{"compound": "CoCrRhSe4", "space_group": "Cm", "system": "120° spiral magnetic order", "method": "DFT (LDA)", "theoretical band gap [eV]": 0.00}
{"compound": "SrAs2Se3S", "space_group": "P1", "system": "P1 ordering, 54% unlike pairs", "method": "MN15", "theoretical band gap [eV]": 3.22}
{"compound": "MgHgSeTe", "space_group": "P3m1", "method": "DFT-HSE06", "theoretical band gap [eV]": 0.30}
{"compound": "YIr2Ge2", "space_group": "P4/nmm", "method": "DFT-r2SCAN", "theoretical band gap [eV]": 0.00}
{"compound": "BeCdZnSe3", "space_group": "Imm2", "system": "-1.2% uniaxial strain along [010]", "method": "DD-r2SCANH", "theoretical band gap [eV]": 2.69}
{"compound": "Mg3Zn3S5Se", "space_group": "P1", "system": "-1.2% uniaxial strain along [100]", "method": "DFT-HSE06", "theoretical band gap [eV]": 3.69}
{"compound": "FeB", "space_group": "Cmcm", "method": "DFT-PBEsol", "theoretical band gap [eV]": 0.00, "experiment": "FeB (Pnma): band gap 0 eV (a metal, no gap)"}
{"compound": "CsHgTlCl6", "space_group": "P312", "system": "+3% uniaxial strain along [11-20]", "method": "DFT-HSE06", "theoretical band gap [eV]": 3.30}
{"compound": "Y4GaScN6", "space_group": "C2/m", "method": "GW (G0W0 from r2SCAN)", "theoretical band gap [eV]": 1.39}
{"compound": "Ni2CuAl5", "space_group": "Imm2", "method": "HSE03", "theoretical band gap [eV]": 0.00}
{"compound": "Sr2SnO4", "space_group": "P4_2/ncm", "system": "under uniaxial strain of +0.5% in the [001] direction", "method": "DFT-PBEsol", "theoretical band gap [eV]": 2.87, "experiment": "unstrained Sr2SnO4 (Cmce): optical gap 4.6 eV (roughly, at an unstated temperature, by optical absorption)"}
{"compound": "Ba2HgAsBi", "space_group": "Cmc2_1", "method": "DFT-PBEsol", "theoretical band gap [eV]": 0.00}
{"compound": "SiC7", "space_group": "Cm", "method": "DFT-HSE06", "theoretical band gap [eV]": 2.79}
{"compound": "ordered Cs1.5Rb0.5Se", "space_group": "P-4m2", "method": "PBEsol+D3(BJ)", "theoretical band gap [eV]": 1.67}
{"compound": "MnRh2S4", "space_group": "Fd-3m", "method": "DD-r2SCANH", "theoretical band gap [eV]": 1.27}
{"compound": "Ag4Hg5Al", "space_group": "P4/mmm", "method": "DFT-HSE06", "theoretical band gap [eV]": 0.00}
{"compound": "Sc4AgGa2In", "space_group": "R-3m", "system": "under 8 GPa", "method": "DFT-PBEsol", "theoretical band gap [eV]": 0.00}
{"compound": "CsScMnI6", "space_group": "P312", "system": "under biaxial strain of -1.5% in the (0001) plane", "method": "DFT-HSE06", "theoretical band gap [eV]": 3.21}
{"compound": "MgSc2SiS6", "space_group": "R-3", "method": "DFT-HSE06", "theoretical band gap [eV]": 2.40}
{"compound": "CsBiCl6", "space_group": "R-3m", "system": "fixed CsSbCl6 cell", "method": "DFT-r2SCAN", "theoretical band gap [eV]": 0.68}
{"compound": "Ge2H6O2S", "space_group": "Cmcm", "system": "under uniaxial strain of -0.75% in the [010] direction", "method": "DD-r2SCANH", "theoretical band gap [eV]": 5.87}
{"compound": "CdZrSi2O7", "space_group": "C2", "method": "LAK", "theoretical band gap [eV]": 4.33}
{"compound": "C6H6Se6", "space_group": "P21/c", "method": "optPBE-vdW", "theoretical band gap [eV]": 1.96}
{"compound": "Zn6Hg2S6TeSe", "space_group": "Imm2", "system": "+1.6% biaxial strain in the (001) plane, other dimensions held", "method": "DFT-PBEsol", "theoretical band gap [eV]": 0.54}